| compound | symmetry | system | method | remark | result | expt. |
|---|---|---|---|---|---|---|
| Cd3MgSe2S2 | R3m | 2 + 2 superlattice | TM | - | hole effective mass (harmonic mean over directions) 0.383 m₀ | - |
| MgSiAsP | I212121, No. 24 | 1 + 1 superlattice | PBEsol | - | heat of formation -0.35 eV/atom | - |
| ZnCdC2N4 | R-3m, No. 166 | 1 + 1 superlattice | LDA | - | atomic volume 11.4 Å3/atom | - |
| Zr3Ti3CN2 | P-31m, No. 162 | 2 + 2 superlattice | HSE06 | - | computed bandgap 0.00 eV | - |
| AgCuCdSnS4 | I-4 | - | MACE-MPA-0 (machine-learned potential) | - | atomic volume 23.5 Å3/atom | - |
| hexagonal NbB2 | - | - | PET-OMAD-S (machine-learned potential) | - | atomic volume 9.1 Å3/atom | - |
| Sb2SSe2 | - | nanosheet, two layers, turned 180°, Se over S | LDA | - | computed bandgap 0.30 eV | - |
| Sr2Pd4ZnGe3 | P-4m2, No. 115 | - | HSE03 | - | atomic volume 19.9 Å3/atom | - |
| A15 Mo3Ge | Pm-3n | - | LDA | doubtful: it includes the strain energy of another functional's geometry | heat of formation -0.15 eV/atom | formation enthalpy = -21 kJ/mol |
| ordered Ta0.5Nb0.5S2 | P-3m1, No. 164 | 2 + 2 superlattice | r2SCAN | doubtful: it includes the strain energy of another functional's geometry | heat of formation -1.19 eV/atom | - |
| Zr3CuAuIn | P4/mmm | 1 + 1 superlattice | r2SCAN | - | mass density 9.174 g/cc; mean nearest-neighbor separation 2.942 Å; unit-cell parameter a 4.389 Å; unit-cell edge length c 12.20 Å; mean bond length at the Au site for 12-fold coordination 2.980 Å; mean bond length at the Cu site for 12-fold coordination 2.980 Å | - |
| CrCo2Ru | I-4m2, No. 119 | - | LDA | - | density of states within about 0.4 eV of the Fermi energy 1.401 states/eV per atom | - |
| MnAsTe2 | R-3m, No. 166 | 1 + 1 superlattice | PET-OMat-S (machine-learned potential) | - | heat of formation 0.12 eV/atom | - |
| MoCo2Ga | I4/mmm, No. 139 | - | PBEsol | - | atomic volume 12.1 Å3/atom | - |
| TaFe2Ni2Zn | P-4m2, No. 115 | 2 + 2 superlattice | LDA | - | density of states within about 0.4 eV of the Fermi energy 0.987 states/eV per atom; spin polarization around the Fermi energy -6.96 %; largest on-site spin moment 0.478 μ_B | - |
| Er2B3C2 | Cmmm, No. 65 | - | PBEsol | - | net spin moment 0.76 Bohr magnetons per atom | - |
| NaScS2 | P3m1 | - | mBJ | - | hole effective mass (harmonic mean over directions) 0.697 m₀ | - |
| Sc2AsBi | R-3m, No. 166 | - | HSE06 | - | computed bandgap 0.00 eV | - |
| hexagonal TiB2 | - | - | HSE06 | doubtful: it includes the strain energy of another functional's geometry | heat of formation -1.16 eV/atom | formation enthalpy = -321.9 kJ/mol (298 K, electromotive force) |
| Sr2Ag2Pd2ZnGe3 | P2, No. 3 | 2 + 2 superlattice | LDA | - | computed bandgap 0.00 eV | - |
| TaMoCoRh | Pmmm | - | r2SCAN+rVV10 | - | atomic volume 14.1 Å3/atom | - |
| B2 RhAl | - | - | MS2 | doubtful: it includes the strain energy of another functional's geometry | heat of formation -1.09 eV/atom | formation enthalpy = -212.7 kJ/mol (powder, direct synthesis calorimetry) |
| ScZrP2 | R-3m, No. 166 | - | HSE06 | - | density of states within about 0.4 eV of the Fermi energy 0.305 states/eV per atom | - |
| SnPbTe2 | P-3m1, No. 164 | 3 + 3 superlattice | PBEsol | - | density of states within about 0.4 eV of the Fermi energy 0.204 states/eV per atom | - |
| TaSbRh6 | P4/mmm | 2 + 2 superlattice | PBEsol | - | density of states within about 0.4 eV of the Fermi energy 0.668 states/eV per atom | - |
| Sc3AsS2 | Immm | - | PET-OMat-S (machine-learned potential) | - | modulus of rigidity (Hill average) 53.16 GPa; Young's modulus E in the Hill approximation 134.0 GPa; νH 0.260; speed of sound (longitudinal, polycrystalline) 6.373 km/s; polycrystalline transverse sound velocity 3.628 km/s; Debye characteristic temperature from elastic data 451.8 K | - |
| TaNb2WGa2 | P4mm | 1 + 1 superlattice | PBEsol | doubtful: two programs disagree under PBEsol | imaginary part of the refractive index at 589 nm 2.853 | - |
| BaCaZrPbO6 | C2/m | 2 + 2 superlattice | HSE06 | - | heat of formation -2.58 eV/atom | - |
| Pb3SeSI2 | P2/m | 2 + 2 superlattice | r2SCAN | - | average electron effective mass 0.41 m₀ | - |
| TaTiW2 | P4/mmm | 1 + 1 superlattice | RPA@r2SCAN | - | heat of formation 0.04 eV/atom | - |
| La2Au2AlInGa4 | Pmm2, No. 25 | 1 + 1 superlattice | r2SCAN | - | density of states within about 0.4 eV of the Fermi energy 0.278 states/eV per atom | - |
| RuC | P-6m2 | - | RPA@r2SCAN | - | heat of formation 0.64 eV/atom | - |